Computed values

Bi2RuFeO6 (space group R3) / DFT (r2SCAN) / density of states within about 0.2 eV of the Fermi level: 0.613 states/eV per atom / spin polarisation near the Fermi level: 0.81 % / largest spin moment on one atom: 3.925 μB
In2GaAlN4 (space group Cm) / PBE+D2 (remark: doubtful: it includes the strain energy of another functional's geometry) / formation energy: -0.47 eV per atom
InGaSeTe (space group P-6m2) / DFT (LDA) (remark: without LO-TO splitting) / highest zone-center phonon frequency: 296 cm⁻¹
Cs3Cu8Se6 (space group C2/m), +1% biaxial strain in the (001) plane / DFT-PBEsol / volume: 21.9 Å³ per atom [expt.: unstrained Cs3Cu8Se6 (C2/m): volume = 22.98 Å³/atom (diffraction)]
Ti6VC2N5 (space group R3m), under biaxial strain of +1.5% in the (0001) plane / PET-OMat-S (machine-learned potential) / energy relative to the unstrained cell: 6.692 meV/atom / mean in-plane stress, positive in tension: 7.226 GPa
InBSb2 (space group R3m), under 1.5 GPa / optB88-vdW (remark: doubtful) / mean Fermi velocity: 4.554 10⁵ m/s
PbHg3SeTe3 (space group P4/mmm) / DFT-PBEsol / volume: 27.7 Å³ per atom
SnWO5 (space group I4mm) / DFT (r2SCAN) / formation energy: -1.85 eV per atom
strontium tin oxide (space group Imma), under 2.5 GPa / PET-MAD-S 1.6 (machine-learned potential) / volume: 13.1 Å³ per atom [expt.: SrSnO3 (Pnma) at ambient pressure: volume = 13.13 Å³/atom (diffraction)]
MnVAsSb (space group P3m1), under 2 GPa / DFT-PBEsol / density of states within about 0.2 eV of the Fermi level: 0.788 states/eV per atom / spin polarisation near the Fermi level: -15.00 % / largest spin moment on one atom: 2.644 μB
VNiGeSi (space group Pm) / DFT-PBE / calculated band gap: 0.00 eV
tungsten(IV) telluride, 2D sheet, uniaxial strain of +0.8% in the sheet plane, transverse to the shortest primitive vector / DFT-PBEsol / lowest optical phonon at the zone centre (negative if imaginary): 121.9 cm⁻¹
MnRhNiSn (space group F-43m), under biaxial strain of +3% in the (111) plane / DFT-PBE / calculated band gap: 0.00 eV
γ′-TaCo3 / RPBE / calculated band gap: 0.00 eV
Pb2HfTiO6 (space group I4mm), +2% biaxial strain in the (100) plane / DFT (r2SCAN) / mean electron effective mass: 0.61 electron masses
Sn4S2SeTe (space group Pmmm) / SevenNet-0 (machine-learned potential) (remark: without LO-TO splitting) / highest zone-center phonon frequency: 199 cm⁻¹
B2NP (space group Pmm2), under 0.5 GPa / GFN1-xTB (tight binding) (remark: doubtful) / hole mass (harmonic mean over directions): 0.808 m_e
ordered Ge0.75Si0.25 (space group P3m1), applied [1-100]–[0001] shear of +3.6% / PBE0 (remark: doubtful: the step to a band edge, which was taken from another method's bands, may not hold here) / calculated smallest direct gap: 1.280 eV
bismuth antimonide (space group R3m) / PET-OMAD-S (machine-learned potential) / elastic constant C44: 27.17 GPa
YSc2AlN4 (space group R-3m) / hybrid DFT (HSE06) / calculated smallest direct gap: 2.376 eV
Mn2CoCuSb2 (space group R3m) / PET-OMat-S (machine-learned potential) / bulk modulus: 94 GPa
Pt2NiSi6 (space group Immm) / SevenNet-l3i5 (machine-learned potential) / bulk modulus: 156 GPa
RuCo2Cu (space group Cm), +3% (100) biaxial strain, out-of-plane dimension fixed / SevenNet-0 (machine-learned potential) / energy relative to the unstrained cell: 26.32 meV/atom / mean in-plane stress, positive in tension: 10.84 GPa
In2Ga2As3Sb (space group Pm) / PET-MAD-S 1.6 (machine-learned potential) / formation energy: -0.31 eV per atom
CsAgMoS4 (space group F-43m) / DFT (r2SCAN) / volume: 43.9 Å³ per atom
ZrNi (space group P4/nmm), at 7.5 GPa / DFT (LDA) / calculated band gap: 0.00 eV [expt.: ZrNi (CrB type, Cmcm) at ambient pressure: band gap = 0 eV (a metal, no gap)]
rock-salt indium monophosphide (space group Fm-3m) / SevenNet-l3i5 (machine-learned potential) / volume: 21.3 Å³ per atom [expt.: InP (F-43m): volume = 25.27 Å³/atom (diffraction)]
NiHg4 (space group Im-3m), under 6 GPa / DFT (LDA) / volume: 20.0 Å³ per atom
RuPt2Ni3Si6 (space group P4mm) / optB88-vdW / net magnetic moment: 0.04 μB per atom
fluorite-type tin(IV) oxide (space group Fm-3m) / r²SCAN+rVV10 / volume: 10.7 Å³ per atom [expt.: SnO2 (P42/mnm): volume = 11.91 Å³/atom (diffraction)]
CdSnS2 (space group P4mm) / DFT (LDA) / mean Fermi velocity: 3.979 10⁵ m/s
NbTiGe2 (space group Pmmm), keeping the HfTiGe2 lattice / DFT-PBEsol / mean distance to the nearest neighbour: 2.680 Å / mean distance from the Nb site to its 12 nearest neighbours: 2.912 Å